First-principles data

Compound; Symmetry; Case; Method; Remark; Result; observed
Cr₂ZnMgO₆; #146; -; PBE+U; -; magnetization M 0.40 Bohr magnetons per atom; -
Sn₄ZnCdO₁₀; #38; biaxial ε∥ = +1%, (010) plane; DFT (PBEsol); -; "strain energy Es 1.713 meV/atom; average of the two in-plane principal stresses (tension taken as positive) 2.302 GPa"; -
GaAlP2; P3m1; -; SevenNet-l3i5 (machine-learned potential); -; atomic volume 20.8 Å^3/atom; -
Ga₅InTe₆; -; two-dimensional (2D) nanosheet; PBEsol+D3(BJ); -; computed lowest direct band-gap energy E_dir 1.433 eV; -
molybdenum phosphide (MoP); #109; in the TaP lattice; DFT (PBEsol); -; "mean density of states in a window of roughly ±0.2 eV centred on EF 0.656 states/eV per atom; mean Fermi velocity ⟨vF⟩ 3.780 10⁵ m/s; Hill-averaged shear modulus GH 98.75 GPa; Hill-averaged Young's modulus 245.4 GPa; c11 292.1 GPa; c12 104.2 GPa"; -
MoWS₃Te; #156; biaxial ε∥ = -4.5%, (0001) plane; PBE+D3(BJ); -; atomic volume 17.4 Å^3/atom; -
TaTi; #65; -1.6% axial strain in the [100] direction; r2SCAN meta-GGA; -; atomic volume 17.5 Å^3/atom; -
Nb₂S₂SeTe; #156; P3m1 configuration, 8% heteroatomic pairs; DFT (PBEsol); -; mean density of states in a window of roughly ±0.4 eV centred on EF 0.688 states/eV per atom; -
Al₂Ru₃; #187; -; r2SCAN meta-GGA; doubtful: the average over energy may be far from the value at the Fermi level itself, and can even change the other way; mean density of states in a window of roughly ±0.2 eV centred on EF 1.189 states/eV per atom; -
ReWS2Se2; P-6m2; -; r2SCAN+rVV10; -; DOS at the Fermi level 0.425 states/eV per atom; -
In4S5Se; C2; +1% uniaxial strain along [100], other dimensions held; DFT-LDA; -; lowest optical-branch frequency at the BZ center (negative for an imaginary mode) 59.18 cm⁻¹; -
2H-aluminum phosphide; -; -; DFT (PBE); -; me* 0.33 m0; -
molybdenum ditelluride (MoTe₂); -; two-dimensional (2D) nanosheet, +4% in-plane biaxial strain; DFT (PBEsol); -; computed VBM–CBM gap 0.87 eV; -
Mo₃Ti₃CN₅; #156; -; AM05; doubtful: it includes the strain energy of another functional's geometry; enthalpy of formation -1.14 eV atom⁻¹; -
NaKF₂; #166; strained +6.75% in shear between [11-20] and [0001]; r2SCAN meta-GGA; -; "strain energy Es 7.130 meV/atom; shear component of the stress tensor 2.219 GPa"; -
NaGe₂; #164; -; DFT (PBEsol); without LO-TO splitting; maximum zone-center phonon frequency (no LO-TO splitting) 252 cm⁻¹; -
Ge₂SiN₄; #11; +3% biaxial (001) strain at constant perpendicular cell length; DFT-LDA; doubtful; strain energy Es 30.37 meV/atom; -
Mo₃NbS₈; #25; strained +3% in shear between [100] and [001]; PBE+D3(BJ); -; "mean density of states in a window of roughly ±0.4 eV centred on EF 0.241 states/eV per atom; strain energy Es 3.930 meV/atom; shear component of the stress tensor 2.430 GPa"; -
Mo₅ZrN₆; #12; biaxial ε∥ = +3%, (010) plane; DFT (PBEsol); -; "cell length a 15.31 Å; cell parameter along the b axis 2.820 Å; unit-cell parameter c 5.862 Å; ρ_calc 8.593 g/cm³; average nearest-neighbour interatomic distance 2.175 Å; d_min(Zr–first shell) 2.273 Å"; -
Sn3SiGe4; R3; +2% biaxial strain in the (0001) plane, other dimensions held; DFT (PBE); -; "mean density of states in a window of roughly ±0.2 eV centred on EF 0.372 states/eV per atom; strain energy Es 4.952 meV/atom; average of the two in-plane principal stresses (tension taken as positive) 1.694 GPa"; -
CdGa2S4; Fd-3m; +2.4% uniaxial strain along [001]; MACE-MPA-0+D3(BJ) (machine-learned potential); -; atomic volume 19.9 Å^3/atom; unstrained CdGa2S4 (I-4): volume = 22.37 Å³/atom (diffraction)
NiCrAs; #189; strained +4.5% in shear between [11-20] and [1-100]; r2SCAN meta-GGA; -; magnetization M 1.04 Bohr magnetons per atom; NiCrAs (P-62m): net moment = 0.37 μB/atom (at 4.2 K, from magnetisation, by an Arrott plot, on a polycrystal)
Al₄VNbSc₂Sb₄; #21; -; PW91; -; mean density of states in a window of roughly ±0.4 eV centred on EF 0.547 states/eV per atom; -
SnNi₂Hf₂; #127; -; DFT (PBE); -; "cell length a 7.081 Å; unit-cell parameter c 3.388 Å; ρ_calc 11.59 g/cm³; average nearest-neighbour interatomic distance 2.641 Å; d_min(Ni–first shell) 2.519 Å; longest center-to-vertex distance in the Ni coordination polyhedron 2.795 Å"; -
alpha-MnTe; P63/mmc; -3% biaxial strain in the (0001) plane, other dimensions held; DFT (PBEsol); -; "mean Fermi velocity ⟨vF⟩ 3.390 10⁵ m/s; largest local magnetic moment (spin contribution) 3.765 μB"; unstrained MnTe (NiAs type, P63/mmc): ordered moment = 5 μB (for Mn)
MoTaN₂; #12; under uniaxial strain of -2.4% in the [010] direction, other dimensions fixed; DFT (PBEsol); -; mean density of states in a window of roughly ±0.4 eV centred on EF 0.374 states/eV per atom; -
MoWS₃Se; -; two-dimensional (2D) nanosheet, uniaxial strain εyy = +0.8%, y in-plane and ⊥ shortest lattice vector; GFN1-xTB (tight binding); -; me* 0.52 m0; -
Ga₂Ta₃; #127; biaxial ε∥ = +1%, (110) plane; PET-OMat-S (machine-learned potential); -; atomic volume 17.0 Å^3/atom; -
1T-platinum diselenide; -; -; PBE+D3(BJ); -; atomic volume 19.7 Å^3/atom; volume = 20.18 Å³/atom (diffraction)
Bi₂Sb₄Se₆Te₃; -; two-dimensional (2D) nanosheet, -2.4% in-plane biaxial strain; PET-OMat-S (machine-learned potential); -; "strain energy Es 7.607 meV/atom; mean normal membrane stress (tension positive) -1.659 N/m"; -
Zn₃CdO₄; #8; -; SevenNet-l3i5 (machine-learned potential); without LO-TO splitting; maximum zone-center phonon frequency (no LO-TO splitting) 512 cm⁻¹; -
rhombohedral Fe₂S₃O₁₂; -; biaxial ε∥ = +1%, (0001) plane; MACE-MPA-0 (machine-learned potential); -; atomic volume 13.8 Å^3/atom; unstrained Fe2S3O12 (R-3): volume = 12.77 Å³/atom (diffraction)